Experiment gives Zn3CdSe4 (alloy, F-43m) a band gap of 2.46 eV (film, 15 K, photoluminescence). With SCAN0, we obtain for Zn3CdSe4 (Cm) a calculated band-gap energy of 2.9 eV.

With DFT-r2SCAN, we obtain for Sr2FeTaO6 (P4/mmm) ((001) biaxial strain, ε = +1%) a unit cell dimension a of 4.001 Å, a c-axis lattice parameter of 8.040 Å, a density ρ of 6.555 g/cm^3, an average nearest-neighbor distance of 2.117 Å, a shortest O nearest-neighbour distance of 1.949 Å and a first-shell O bond distance (max.) of 2.072 Å.